crystal & symmetry & system & functional & remark & net magnetic moment μ [μB/atom] & expt. \\
\hline
Co3Ag3Sn2 & P4mm & P = 10 GPa & PBE & - & 0.21 & - \\
Cs2TlMnCl6 & Fm-3m & - & PBEsol & - & 0.40 & - \\
Li2MnN2 & P-3m1 & -1.5% uniaxial strain along [1-100] & PBEsol & - & 0.60 & - \\
CuCoAl2 & P4/mmm & in the unit cell of TiCoAl2 & WC & doubtful & 0.00 & - \\
AuBe5-type ZrNi5 & F-43m & -2.4% biaxial strain in the (111) plane & PBE & - & 0.08 & - \\
monostrontium ruthenate & I4/mcm & +1.5% equibiaxial strain in (001) & PBEsol & - & 0.29 & unstrained SrRuO3 (orthorhombic perovskite, Pnma): saturation moment per atom 0.32 μB (single crystal, magnetization) \\
D03 Fe3Ga & - & - & r2SCAN & - & 1.85 & - \\
FeNiGe & P63/mmc & - & PW91 & not the ground state & 0.70 & - \\
MnBiS2Cl & C2/m & - & SCAN & - & 1.00 & - \\
RuMn3O8 & Pm & +1.6% uniaxial strain along [100], other dimensions held & MS2 & not the ground state & 0.75 & - \\
Li3Mn6O13 & C2/m & - & r2SCAN & - & 0.86 & - \\
Ca3Ti2VO9 & Cmcm & - & r2SCAN & - & 0.07 & - \\
Li2MnFeO4 & P2 & +1.5% strain along [010], no Poisson relaxation & optB88-vdW & - & 0.00 & - \\
CoZn5O6 & P3m1 & - & PBEsol & - & 0.25 & - \\
Ba2FeSnO6 & Fm-3m & - & PBEsol & - & 0.40 & - \\
VNbO4 & P21 & +3% strain along [100], no Poisson relaxation & PBEsol & - & 0.33 & - \\